First-principles data

RbCuCl3 [P4/mbm] by r2SCAN => current spin polarization along the optimal direction 0.0 %, max. AM spin splitting 0.00 eV, average altermagnetic spin splitting 0.000 eV
perovskite GdTiO3 by r2SCAN+U => volumetric mass density 7.09 g/cm^3, signed distance to the hull of all other phases (positive above) -71 meV per atom
iron sesquioxide [No. 36] by r2SCAN+U => average volume per atom 15.9 Å3/atom [experimental value: Fe2O3 (R-3c): volume = 10.06 Å³/atom (diffraction)]
ordered LaI2.25Br0.75 [No. 6] by PBEsol => magnetization M 0.00 μB per atom